First-principles data

Ge7Si9 [Cm], P substituting for Si (site 7 of 9), 5.56% P | r2SCAN | calculated widest gap near the Fermi level 0.578 eV | calculated gap between filled and empty levels 0.000 eV
orthorhombic AgCNS, substitutional In on the Ag site, on 1 of 8 sublattice sites | HSE06 | calculated widest gap near the Fermi level 3.502 eV | calculated gap between filled and empty levels 3.502 eV [experimental value: AgCNS (C2/c): band gap = 3.4 eV (powder, nanostructure, diffuse reflectance)]
Ba2NbN3 [C2/c] | HSE06 | calculated widest gap near the Fermi level 2.934 eV | calculated gap between filled and empty levels 2.934 eV
Mg3Pb3P2TeO14 [P321] | ωB97X | calculated widest gap near the Fermi level 9.565 eV | calculated gap between filled and empty levels 9.565 eV [experimental value: band gap = 4.96 eV (trigonal)]
YVO4 [I41/amd], Ru substituting for V, 1 in 6 | HSE06 (remark: doubtful) | calculated widest gap near the Fermi level 1.804 eV [experimental value: undoped YVO4 (I41/amd): band gap = 3.5 eV (host of activated phosphor)]
Cd3HgZnS5 [P1] | HSE06 | calculated widest gap near the Fermi level 1.774 eV | calculated gap between filled and empty levels 1.774 eV
Rb2PdF2Cl2 [Cmmm] | HISS (remark: doubtful) | calculated widest gap near the Fermi level 4.253 eV
SrLa2O4 [Fd-3m] | r2SCAN+D3(BJ)-ATM | calculated widest gap near the Fermi level 4.284 eV | calculated gap between filled and empty levels 4.284 eV